* CaF2 in Pnma: DFT-PBEsol (remark: without LO-TO splitting) ω_max(Γ) 418 cm^-1; vs measured: CaF2 (fluorite, Fm-3m): highest zone-centre phonon 323 cm⁻¹ (single crystal, 300 K, Raman spectroscopy)
* TiWCN in No. 160: PET-OMAD-S (machine-learned potential) (remark: without LO-TO splitting) ω_max(Γ) 718 cm^-1
* Al3PAsSb in No. 156: DFT-PBEsol (remark: without LO-TO splitting) ω_max(Γ) 414 cm^-1
* Ta2MoHg in No. 225: DFT-PBEsol (remark: without LO-TO splitting) ω_max(Γ) 188 cm^-1
* GeSnO3 in No. 38, under 5 GPa pressure: PET-OMat-S (machine-learned potential) (remark: without LO-TO splitting) ω_max(Γ) 714 cm^-1
* K2CuSb in No. 63: PET-OMAD-S (machine-learned potential) (remark: without LO-TO splitting) ω_max(Γ) 244 cm^-1
* WVC in Pna21: PET-OMat-S (machine-learned potential) (remark: without LO-TO splitting) ω_max(Γ) 763 cm^-1
* δ-WN: PET-MAD-S 1.6 (machine-learned potential) (remark: without LO-TO splitting) ω_max(Γ) 444 cm^-1